Calculated properties

At the PET-OMAD-S (machine-learned potential) level, NbZn2Ag (space group P4/mmm) shows a bulk modulus of 130 GPa.
At the LDA level, C1 Ge1 Ta2 (space group P63/mmc) shows a formation energy of -0.58 eV per atom.
According to LDA, O1 Sr1 (space group P63/mmc) (remark: without LO-TO splitting) has a highest zone-center phonon of 333 cm⁻¹. In the lab, O1 Sr1 (Fm-3m) shows a highest zone-centre phonon of 224.2 cm⁻¹ (TO mode).
According to r2SCAN, Ta2CrIr (space group P4/mmm) has a density of states within about 0.2 eV of the Fermi level of 0.656 states/eV per atom and a mean Fermi velocity of 3.951 10⁵ m/s.